{"formula": "LiKSO4", "sg": "I-4", "case": "using the LiAgSO4 cell parameters", "xc": "TASK", "calculated smallest valence-to-conduction band gap at the same k-point [eV]": 9.382}
{"formula": "La2AgAs2O", "sg": "C2/m", "case": "uniaxial strain ε = +1.6% along [001]", "xc": "B3PW91", "calculated smallest valence-to-conduction band gap at the same k-point [eV]": 0.860}
{"formula": "Rb2InGaAs2O", "sg": "Cm", "xc": "hybrid DFT (HSE06)", "calculated smallest valence-to-conduction band gap at the same k-point [eV]": 1.643}
{"formula": "SnSb2Te4", "sg": "R-3m", "xc": "HSEsol", "calculated smallest valence-to-conduction band gap at the same k-point [eV]": 0.458}
{"formula": "TiPt2S5Se", "sg": "Cm", "case": "uniaxial strain ε = +1.5% along [100]", "xc": "r2SCAN+D3(BJ)", "calculated smallest valence-to-conduction band gap at the same k-point [eV]": 0.898}
{"formula": "silicon disulfide (SiS2)", "sg": "P21/c", "xc": "hybrid DFT (HSE06)", "calculated smallest valence-to-conduction band gap at the same k-point [eV]": 4.172}
{"formula": "ordered In0.8Ga0.2N", "sg": "I4/m", "case": "uniaxial strain ε = +1.6% along [100]", "xc": "hybrid DFT (HSE06)", "calculated smallest valence-to-conduction band gap at the same k-point [eV]": 2.044, "E_strained − E_unstrained [meV atom⁻¹]": 2.061, "uniaxial tensile stress (negative in compression) [GPa]": 3.579, "experiment": "In0.8Ga0.2N (alloy, P63mc): band gap 0.98 eV (film, 10 K, photoluminescence)"}
{"formula": "scheelite-type zirconium germanate", "case": "(001) in-plane biaxial strain of -1%", "xc": "DFT (r2SCAN)", "calculated smallest valence-to-conduction band gap at the same k-point [eV]": 4.829}
{"formula": "C15H26O3S", "sg": "P1", "case": "1.5 GPa", "xc": "HSE06+D3(BJ)", "calculated smallest valence-to-conduction band gap at the same k-point [eV]": 5.868, "harmonic mean of the directional hole effective masses [m_0]": 5.120}
{"formula": "Ga3AlP2As2", "sg": "Fmm2", "case": "(100) in-plane biaxial strain of +1.5%", "xc": "MS2", "calculated smallest valence-to-conduction band gap at the same k-point [eV]": 1.608}
{"formula": "ordered Hf0.75Zr0.25O2", "sg": "Amm2", "case": "(001) in-plane biaxial strain of +2%", "xc": "evGW0@r2SCAN", "calculated smallest valence-to-conduction band gap at the same k-point [eV]": 6.034}
{"formula": "Ge3SeTe2", "sg": "P3m1", "xc": "vdW-DF-C09", "calculated smallest valence-to-conduction band gap at the same k-point [eV]": 0.641}
{"formula": "ZrSnS4", "sg": "Imm2", "case": "using the ZrSnSe4 cell parameters", "xc": "hybrid DFT (HSE06)", "calculated smallest valence-to-conduction band gap at the same k-point [eV]": 2.080}
{"formula": "Ag2BiSbO4", "sg": "C2", "case": "using the K2BiSbO4 cell parameters", "xc": "r2SCAN+D3(BJ)", "calculated smallest valence-to-conduction band gap at the same k-point [eV]": 1.486}
{"formula": "KRhSe2", "sg": "R-3m", "case": "uniaxial strain ε = -2% along [0001]", "xc": "mBJ", "calculated smallest valence-to-conduction band gap at the same k-point [eV]": 1.696}
{"formula": "SrLa2PbO6", "sg": "R-3", "xc": "hybrid DFT (HSE06)", "calculated smallest valence-to-conduction band gap at the same k-point [eV]": 4.512, "Hill-averaged shear modulus G_H [GPa]": 45.30, "E_VRH [GPa]": 116.1, "single-crystal elastic constant C11 [GPa]": 192.3, "single-crystal elastic constant C12 [GPa]": 85.37, "single-crystal elastic constant C13 [GPa]": 36.68}